DFT results

Calculations on PtAgCuAl (Pmmm) with LDA yield a formation energy of -0.39 eV/atom.
With PBEsol, we obtain for MoWO6 (P4mm) a V/N of 13.9 Å3/atom.
With LDA, we obtain for hexagonal epsilon-NbN (input structure in space group P63/mmc) a DOS within ~0.2 eV of EF of 0.509 states/eV per atom and an energy relative to the WC-type phase of 196.7 meV atom⁻¹.
Calculations on B2 TiRu (Pm-3m) with PBEsol yield a V/N of 14.2 Å3/atom. When it is measured, the volume is 14.47 Å³/atom (diffraction).
With PBE, we obtain for CrZrCN (R3m) (remark: not the ground state) a DOS within ~0.2 eV of EF of 0.533 states/eV per atom, a mean Fermi speed of 3.181 10⁵ m/s, a near-EF spin polarization of 50.82 % and a largest local spin magnetic moment μ_spin of 2.132 μB.
With HSE06@PBE, we obtain for Cd2InGaO5 (P63/mmc) a theoretical bandgap of 1.64 eV.
With PBEsol, we obtain for brezinaite (Cr3S4) (remark: not the ground state) a DOS within ~0.2 eV of EF of 0.402 states/eV per atom, a near-EF spin polarization of 12.46 % and a largest local spin magnetic moment μ_spin of 3.147 μB. When it is measured, the ordered moment is 2.3 μB (monoclinic, for Cr, neutron diffraction).
With PBE, we obtain for delafossite AgTaN2 (R-3m) an electron band mass of 0.35 m_e.
Calculations on ZrSiTe (P4/nmm) with PBE yield a V/N of 23.1 Å3/atom. Measurements on it find a volume of 21.58 Å³/atom (diffraction).
Calculations on Zn6S2Se3Te (P3m1) (+3% shear strain between [0001] and [1-100]) with PBEsol (remark: doubtful: the gap is so narrow that the bands may be inverted) yield a direction-averaged hole mass mh (harmonic mean) of 0.271 m_e.
With PBE, we obtain for Al2PAs (P3m1) (under biaxial strain of +3% in the (0001) plane) a lowest optical-branch frequency at the BZ center (negative for an imaginary mode) of 89.46 cm-1.
Calculations on PtFe3 (P4/mmm) (on the lattice of MnFe3) with PBEsol yield a lowest optical-branch frequency at the BZ center (negative for an imaginary mode) of 171.7 cm-1.
Calculations on HfTaSi4 (P2/c) with PBEsol yield a mean distance d_avg of the 10 nearest atoms from the Ta site of 2.733 Å.
With optB88-vdW, we obtain for TiSn2Se6 (C2/m) a V/N of 25.9 Å3/atom.
With RPBE, we obtain for cubic BAs (F-43m) (under biaxial strain of -1.6% in the (001) plane) (remark: without LO-TO splitting) a highest optical phonon frequency at Γ of 685 cm-1. In the lab, unstrained BAs (zinc blende, F-43m) shows a highest zone-centre phonon of 698 cm⁻¹ (single crystal, 294 K, Raman spectroscopy).
With SevenNet-0 (machine-learned potential), we obtain for rock-salt ZnO (Fm-3m) (remark: doubtful: it includes the strain energy of another functional's geometry) a formation energy of -1.33 eV/atom. In experiments on ZnO (hexagonal, P63mc), the formation enthalpy is -348 kJ/mol, or -1.8 eV/atom (293 K).
With PBEsol, we obtain for TbAl4 (Imma) (under biaxial strain of -2% in the (001) plane) a V/N of 17.9 Å3/atom.
With PBEsol, we obtain for Co5Ge2Si3 (P4/mmm) (under biaxial strain of +2.25% in the (001) plane) an out-of-plane strain ε⊥ for the (001) orientation of -3.468 %.
With r2SCAN+rVV10, we obtain for Hf4S2Se3Te3 (P3m1) (same cell size and shape as Ti4S2Se3Te3) an average nearest-neighbor distance ⟨dNN⟩ of 2.650 Å and a mean radius of the first coordination shell around the hafnium site of 2.667 Å.
Calculations on cubic double perovskite Ba2CaOsO6 with revPBE yield a V/N of 15.4 Å3/atom. Measurements on Ba2CaOsO6 (Fm-3m) find a volume of 14.60 Å³/atom (diffraction).
With PBE+D3(BJ), we obtain for Hf2ZrVSe8 (P-3m1) (+2% biaxial strain in (0001), no Poisson relaxation) a DOS within ~0.4 eV of EF of 0.328 states/eV per atom, a near-EF spin polarization of 58.50 %, a largest local spin magnetic moment μ_spin of 1.313 μB, an elastic strain energy of 7.169 meV atom⁻¹ and an average in-plane normal stress (+ tensile, − compressive) of 2.405 GPa.
With revPBE, we obtain for hexagonal ZnS a theoretical bandgap of 2.38 eV. As measured, it has a band gap of 3.91 eV (2H, 2 K, gap at Gamma).
With MS2, we obtain for Te (P4/mmm) a DOS within ~0.4 eV of EF of 0.571 states/eV per atom.
With PBEsol, we obtain for WCrGa8 (C2/m) (remark: doubtful: it includes the strain energy of another functional's geometry) a formation energy of 0.07 eV/atom.
Calculations on Hf2TiS6 (P-3m1) (+0.8% biaxial strain in the (0001) plane) with PBE+D3(BJ) yield a V/N of 20.7 Å3/atom.
With rev-vdW-DF2, we obtain for GeSb2S2Te2 (R3m) (under biaxial strain of +2% in the (0001) plane) a V/N of 27.5 Å3/atom.
Calculations on GeSiO4 (C2) (under biaxial strain of -1.6% in the (001) plane) with SevenNet-l3i5 (machine-learned potential) yield an elastic strain energy of 1.760 meV atom⁻¹ and an average in-plane normal stress (+ tensile, − compressive) of -1.097 GPa.
With HSE06, we obtain for VNbO4 (Pmma) ([010] axis strained uniaxially by +3%) a net magnetization of 0.30 μB per atom.
Calculations on Mg3Cd3S5Se (P3m1) with PBEsol yield a theoretical lowest direct band-gap energy E_dir of 1.110 eV.
With SevenNet-0 (machine-learned potential), we obtain for InScO3 (P3m1) (same cell size and shape as LaScO3) a lowest optical-branch frequency at the BZ center (negative for an imaginary mode) of 104.7 cm-1.
With PET-MAD-S 1.6 (machine-learned potential), we obtain for orthorhombic tridymite (SiO2) (C2221) ([100] axis strained uniaxially by +1.5%) an elastic strain energy of 0.492 meV atom⁻¹ and a uniaxial tensile stress (negative in compression) of 0.726 GPa.
Calculations on Al2AsSb (Pmn21) ([010] axis strained uniaxially by -3%) with PBEsol yield an electron band mass of 0.33 m_e.